With AM05, we obtain for O5TaV (P2/m) a V/N of 12.6 Å³/atom. As measured, O5TaV (Pnma) has a volume of 16.19 Å³/atom (diffraction).

Calculations on PbGe7 (P3m1) with optB86b-vdW yield a V/N of 26.0 Å³/atom.

With PBE, we obtain for Mg2Ag3In3 (P-6m2) a V/N of 20.8 Å³/atom.

Calculations on FeMnNaO4 (Imma) with PBE (remark: not the ground state) yield a V/N of 11.4 Å³/atom.